{"compound": "In₈PAs₇", "space_group": "R3", "system": "neutral As on the In site (site 1 of 4), 32-atom cell, chemical potentials of the pure elements", "method": "PBE+D3(BJ)", "remark": "doubtful: it includes the strain energy of another functional's geometry", "defect formation energy [eV]": 1.0}
{"compound": "Ga₃Al₂Sb₅", "space_group": "Cm", "system": "Ge on the Ga site (site 2 of 3), on 1 of 9 sublattice sites", "method": "PBEsol", "lattice parameter a [Å]": 7.576, "b lattice parameter [Å]": 4.368, "unit-cell edge length c [Å]": 17.79, "average distance from the dopant site to its 4 nearest neighbors [Å]": 2.705, "change in cell volume per atom [%]": 0.953}
{"compound": "Li5TlIn", "space_group": "R3m", "system": "(11-20) surface, 9.1 Å film", "method": "WC", "remark": "doubtful", "N(E) within ~0.2 eV of EF [states/eV per atom]": 0.340}
{"compound": "MoN", "space_group": "P63/mmc", "system": "(10-10) surface, 7.4 Å film", "method": "PBEsol", "average nearest-neighbor distance ⟨dNN⟩ [Å]": 2.102, "slab thickness between the outermost nuclei [Å]": 6.259, "smallest interatomic separation [Å]": 2.085}
{"compound": "InGaAsSb (112̄0)", "space_group": "R3m", "system": "6.5 Å thick", "method": "PBE", "E_vac − E_CBM [eV]": 4.5}
{"compound": "ZnCdTe₂", "space_group": "P4̄m2", "system": "Bi on the Cd site, 12.5% Bi doping", "method": "PBEsol", "remark": "doubtful", "net spin magnetisation per cell [μB]": 0.247, "largest single-site spin moment (m_max) [μB]": 0.062}
{"compound": "Mg₂SnO₄ (100)", "space_group": "Pbam", "system": "7.8 Å thick", "method": "HSE06@PBE", "theoretical lowest direct bandgap [eV]": 3.527}
{"compound": "MgHfB4", "space_group": "Pmmm", "system": "neutral Mg-on-Hf antisite, 24-atom cell, from the pure elements", "method": "r²SCAN", "defect formation energy [eV]": 2.4}
{"compound": "NaMnO2", "space_group": "P2/c", "method": "PBE", "largest single-site spin moment (m_max) [μB]": 3.054, "experimental value": "NaMnO2 (C2/m): ordered moment = 2.92 μB (for Mn)"}
{"compound": "Sc3CoC4", "space_group": "Immm", "system": "(010) surface, 10.7 Å film", "method": "PBE", "N(E) within ~0.2 eV of EF [states/eV per atom]": 0.530}
{"compound": "sinoite (Si₂N₂O)", "system": "(010) face, 8.3 Å thick", "method": "PBE", "theoretical band gap [eV]": 3.0}
{"compound": "Fe₂TeS₃", "space_group": "Pm", "method": "PBEsol", "mean nearest-neighbour (NN) distance of tellurium for a coordination number of 3 [Å]": 2.415, "mean nearest-neighbour (NN) distance of sulfur for a coordination number of 3 [Å]": 2.249}
{"compound": "Cu2WP2Cl2", "system": "Ta substituting for W in a sheet, 1 in 4", "method": "PBE", "remark": "doubtful", "valence band maximum below the vacuum level [eV]": 4.5}
{"compound": "Sn₂Si₃Ge", "space_group": "Cm", "method": "r²SCAN", "hole effective mass mh* harmonically averaged over directions [m₀]": 0.123, "energy relative to the composition-weighted average of SnSi₂ and SnGe₂ in their C2/m forms [meV atom⁻¹]": 5.296}
{"compound": "HfZr₃Ni₇Ge₆", "space_group": "R3̄m", "method": "SevenNet-l3i5 (machine-learned potential)", "energy relative to the composition-weighted average of Hf₄Ni₇Ge₆ and Zr₄Ni₇Ge₆ in their Im3̄m forms [meV atom⁻¹]": -0.709}
{"compound": "YCuOS", "space_group": "Pmm2", "system": "+1.6% biaxial strain in the (001) plane, indexed on the ordered cell", "method": "LDA", "theoretical electronic gap between occupied and empty levels [eV]": 0.000}